{"formula": "In3GaTe2Se2", "sg": "P3m1", "case": "+0.5% biaxial strain in the (0001) plane", "xc": "HSE06@PBE", "computed electronic band gap [eV]": 0.7}
{"formula": "Zr2CSn MAX phase", "sg": "P6_3/mmc", "case": "+0.75% biaxial strain in the (0001) plane", "xc": "RPBE", "computed electronic band gap [eV]": 0.0}
{"formula": "NiCuAl2", "sg": "P4/mmm", "case": "+4.5% biaxial strain in the (001) plane", "xc": "MS2", "computed electronic band gap [eV]": 0.0}
{"formula": "ZnCr2O4", "sg": "I4_1/amd", "case": "+2.25% biaxial strain in the (001) plane", "xc": "TASK", "computed electronic band gap [eV]": 2.2}
{"formula": "TiO2", "sg": "P6222", "xc": "HSEsol", "computed electronic band gap [eV]": 4.9, "measured": "TiO2 (anatase, I41/amd): band gap 3.14 eV (powder, single-beam photoacoustic spectroscopy)"}
{"formula": "ScAlO3", "sg": "R32", "xc": "LDA", "computed electronic band gap [eV]": 4.2}
{"formula": "HAlS2", "sg": "Pnma", "xc": "HSE06@PBE", "computed electronic band gap [eV]": 3.9}
{"formula": "ZrO2", "sg": "P42/nmc", "case": "+0.5% uniaxial strain along [001]", "xc": "GW (G0W0 from LDA)", "computed electronic band gap [eV]": 5.8, "measured": "unstrained ZrO2 (tetragonal, P42/nmc): band gap 5.8 eV"}
{"formula": "In2GaPAs2", "sg": "Cm", "case": "-2% biaxial strain in the (001) plane", "xc": "PBE", "computed electronic band gap [eV]": 0.3}
{"formula": "LaBiAl2O6", "sg": "Fm-3m", "xc": "RPBE", "computed electronic band gap [eV]": 2.1}
{"formula": "Ge5Si", "sg": "Imm2", "case": "+1.5% biaxial strain in the (001) plane, other dimensions held", "xc": "GFN1-xTB (tight binding)", "computed electronic band gap [eV]": 0.2}
{"formula": "Pb3HfTi2O9", "sg": "P4mm", "xc": "LAK", "computed electronic band gap [eV]": 2.2}
{"formula": "Sr2CaZr3O9", "sg": "P4/mmm", "case": "at 4.5 GPa", "xc": "PBE", "computed electronic band gap [eV]": 3.4}
{"formula": "CoCl2", "case": "2D form, +2.4% biaxial strain in its plane", "xc": "HSE06", "computed electronic band gap [eV]": 4.2}
{"formula": "L10 PtZn", "sg": "P4/mmm", "case": "-2.4% biaxial strain in the (001) plane", "xc": "MS2", "computed electronic band gap [eV]": 0.0}
{"formula": "KCaCO3F", "sg": "P-6m2", "case": "-3.6% biaxial strain in the (0001) plane", "xc": "HSE06@PBE", "computed electronic band gap [eV]": 6.3}
{"formula": "SnGe6Pb", "sg": "Pm", "xc": "PBEsol", "computed electronic band gap [eV]": 0.0}
{"formula": "Sc2Ge2Te5", "sg": "P3m1", "case": "P3m1 order with 14% unlike pairs", "xc": "rev-vdW-DF2", "computed electronic band gap [eV]": 0.0}
{"formula": "K2Hg3Te4", "sg": "P-43m", "case": "at 1 GPa", "xc": "HSE06@PBE", "computed electronic band gap [eV]": 0.7}
{"formula": "ordered ZnS0.5Se0.5", "sg": "Cm", "xc": "LDA", "computed electronic band gap [eV]": 1.8}
{"formula": "Y2Sc3N5", "sg": "C2/m", "case": "-3% uniaxial strain along [100]", "xc": "PBE", "computed electronic band gap [eV]": 0.0}
{"formula": "beta-Nb3Br8", "xc": "HSEsol", "computed electronic band gap [eV]": 0.2, "measured": "optical gap 0.37 eV (layer-dimerized low-temperature phase, single crystal, FTIR transmission spectroscopy)"}
{"formula": "ordered W0.5Mo0.5S2", "sg": "P-6m2", "case": "+2% uniaxial strain along [1-100]", "xc": "GLLB-SC", "computed electronic band gap [eV]": 1.1, "measured": "unstrained W0.5Mo0.5S2 (alloy, P63/mmc): band gap 1.4 eV (photoluminescence at ambient conditions)"}
{"formula": "Ag3SI", "sg": "R3", "xc": "HSE06@PBE", "computed electronic band gap [eV]": 1.4, "measured": "Ag3SI (β, Pm-3m): optical gap 1.11 eV (298 K, annealed, photoacoustic spectroscopy)"}